Task: estimate the DFT (r2SCAN) result for MgGa2O2 [I4_1/amd].
Answer: mass density 4.61 g/cm^3, energy relative to the most stable decomposition products 356 meV atom⁻¹, E_coh per atom 4.17 eV/atom and DOS at EF 0.18 per eV per atom

Task: estimate the DFT (r2SCAN) result for NiAs-type manganese(II) selenide.
Answer: V/N 20 Å^3/atom
When MnSe (P63mc) is measured, the volume is 24.70 Å³/atom (diffraction).

Q: What does r2SCAN+D4 give for the sulphur (11-20) surface [P3_121]?
A: The specific surface energy is 0.1 J/m2.

Q: What does hybrid DFT (HSE06) give for FeF4 [I41md]?
A: The net spin moment is 0.0 μB/atom.

Task: estimate the DFT (r2SCAN) result for the fluorite-type AuGa2 (331) surface.
Answer: specific surface energy 0.8 J/m2

Q: What does DFT (r2SCAN) give for La2Mg3Ge3 [Pbam]?
A: The net spin moment is 0.0 μB/atom.

Task: estimate the DFT (r2SCAN) result for HfNbFe4 [F-43m].
Answer: net spin moment 1.3 μB/atom

Q: What does hybrid DFT (HSE06) give for CsSrSb [P4/nmm]?
A: The theoretical direct band gap is 2.06 eV.

Q: What does r2SCAN+rVV10 give for GeRu2O7 [C222_1]?
A: The E_f is -1.3 eV/atom.

Task: estimate the r2SCAN+U result for Cu3Fe3Sc5CrO15 [P31m].
Answer: V/N 12 Å^3/atom

Task: estimate the DFT (r2SCAN) result for CoPdGe [P-62m].
Answer: modulus of elasticity in shear 57 GPa and Young's modulus 153 GPa

Task: estimate the DFT (r2SCAN) result for NiPdAs [P4/nmm].
Answer: E_f -0.3 eV/atom

Task: estimate the r2SCAN+U result for Cu4FeTiO6 [P1].
Answer: spin-spiral stabilization energy relative to the most stable collinear configuration 0.0 meV per magnetic atom, relative reduction in the energy cost of a spin twist due to competing magnetic couplings 10 %, canting angle from collinear alignment of the spin spiral's closest spins that rotate relative to each other 0.00 degrees and magnitude of the spin-spiral wave vector q 0 ° per nm

Task: estimate the DFT (r2SCAN) result for the Fe2P-type Pt2Ge (11-21) surface.
Answer: specific surface energy 1.2 J/m2

Q: What does DFT (r2SCAN) give for Fe2AlSn [P4/mmm]?
A: The mass density is 7.19 g/cm^3, the energy relative to the most stable decomposition products is 297 meV atom⁻¹, the E_coh per atom is 3.92 eV/atom and the DOS at EF is 0.55 per eV per atom.

Q: What does r2SCAN+rVV10 give for the Cs6O(NO3)(N3)3 (12-32) surface [R-3c] (remark: perhaps lowered by a distortion)?
A: The specific surface energy is 0.2 J/m2.